| Formula | Symmetry | System | measured | Method | Remark | Result |
|---|---|---|---|---|---|---|
| Ag2HgGeSeS3 | Cm | - | - | ensemble Monte Carlo (on r2SCAN's valleys corrected by HSE06) | with imaginary phonons left out | fall of the electrons' velocity between the field of its maximum and twice that field 26 %; maximum drift velocity of electrons 1.61 10⁷ cm/s; field at which electrons reach 90% of their maximum velocity 20 kV/cm; electron mobility along the field by Monte Carlo 800 cm²/(V s); field at the electrons' peak velocity 27 kV/cm; mean energy of electrons at 100 kV/cm 0.778 eV |
| wurtzite-stannite Cu2MgSiSe4 | - | - | volume = 21.98 Å³/atom (293 K, diffraction) | r2SCAN meta-GGA | - | volume 21.9 Å³/atom |
| Ag2BeGeSe4 | I-4 | (103) surface | - | r2SCAN meta-GGA | - | surface energy 0.44 J/m2 |
| SrCuTeF | P4/nmm | - | - | r2SCAN+rVV10 | - | volume 20.3 Å³/atom |